First-principles data

r2SCAN meta-GGA predicts that Zn2ZrO4 (C2/m) has a CBM effective mass of 0.39 mₑ.
AM05 predicts that Sr2SbBr (P4/mmm) has a bulk modulus of 31 GPa.
DFT (PBEsol) predicts that MgSrAu2Zn2 (P-3m1) has a DOS within ~0.2 eV of EF of 0.402 states/eV per atom, a Hill shear modulus of 26.18 GPa, an isotropic Young's modulus in the Voigt–Reuss–Hill (VRH) scheme of 69.34 GPa, a c11 of 131.8 GPa, a c12 of 69.54 GPa and a c13 of 37.60 GPa.
EAM (force field) predicts that WMo2Pt (Ama2) has a bulk modulus of 290 GPa.
DFT (PBEsol) gives YInSe2S (Cc) a longitudinal wave velocity of the polycrystalline aggregate of 4.074 km/s, a vt (polycrystal) of 1.832 km/s and a θD^el of 208.2 K.
rVV10 gives anti-CdI2-type dititanium oxide (P-3m1) (+3% shear strain between [11-20] and [1-100]) a DOS within ~0.2 eV of EF of 0.360 states/eV per atom, a mean magnitude of the group velocity on the Fermi surface of 3.747 10⁵ m/s, an E_strain of 4.067 meV atom⁻¹ and a shear stress of 3.469 GPa.
r2SCAN meta-GGA gives alpha-germanium telluride (R3m) a lowest zone-centre optic mode frequency (negative when imaginary) of 106.3 1/cm and a c-axis component of the lattice thermal conductivity tensor at 300 K of 1.857 W m-1 K-1. Experimentally, it has a thermal conductivity of 4.4 W/(m K).
GFN1-xTB (tight binding) predicts that GaAl2P3 (I-4m2) (+2.4% uniaxial strain along [001]) has a mean atomic volume of 22 Å3/atom.
DFT (PBEsol) predicts that Mg2Pd3Ga (P-3m1) has a heat of formation of -0.7 eV per atom.
HSE06 hybrid DFT gives Th3P4-type titanium(IV) nitride (I-43d) a calculated min. direct gap of 1.063 eV.
HSE06 hybrid DFT gives LaPtAs (I4_1md) (-1.5% biaxial strain in the (110) plane) (remark: without LO-TO splitting) a highest optical phonon frequency at Γ of 246 1/cm.
DFT (PBEsol) gives ordered Ga0.2Al0.8P (I-4) (-0.8% biaxial strain in the (001) plane) an E_strain of 1.102 meV atom⁻¹ and an average in-plane normal stress (+ tensile, − compressive) of -1.055 GPa.
PET-MAD-S 1.6 (machine-learned potential) predicts that V3PdN (Pm-3m) has a mean atomic volume of 12 Å3/atom.
DFT (PBEsol) predicts that K2PbSeTe (P2_1/m) has a calculated bandgap of 1.1 eV.
DFT (PBEsol) predicts that CoAgGaSe2S (P1) (remark: not the ground state) has a mean atomic volume of 21 Å3/atom.
revM11 predicts that BN (F-43m) (+1.5% shear strain between [110] and [001]) has a calculated bandgap of 11.3 eV. Experiment gives unstrained BN (zincblende, F-43m) a band gap of 6.4 eV (300 K, indirect).
DFT (PBEsol) gives NiTe (R3m) (remark: without LO-TO splitting) a highest optical phonon frequency at Γ of 253 1/cm.
r2SCAN+D3(BJ)-ATM predicts that KLiTl2O2 (Cm) has a heat of formation of -1.1 eV per atom.
SG4 gives BiTeO (I4/mmm) (on the lattice of BiSeO) a DOS within ~0.2 eV of EF of 0.133 states/eV per atom.
r2SCAN meta-GGA gives Ca4GeS5 (I4) (at 2 GPa) a lowest zone-centre optic mode frequency (negative when imaginary) of 67.41 1/cm, a mean clamped-ion dielectric constant of 5.832, a zero-frequency electronic refractive index (directional average) of 2.415 and a birefringence Δn (ne − no) of 0.028.
HSE06 hybrid DFT predicts that Mg3SnTe4 (I-42m) has a calculated bandgap of 1.5 eV.
GAM gives WZ aluminum arsenide (at 4 GPa) a mean atomic volume of 23 Å3/atom. In the lab, AlAs (F-43m) at ambient pressure shows a volume of 22.67 Å³/atom (diffraction).
SevenNet-0 (machine-learned potential) gives Sr2CuInO3S (P4/nmm) (-0.8% biaxial strain in the (001) plane) a mean atomic volume of 17 Å3/atom.
optB86b-vdW predicts that ScNi4In (Cmmm) has a heat of formation of -0.3 eV per atom.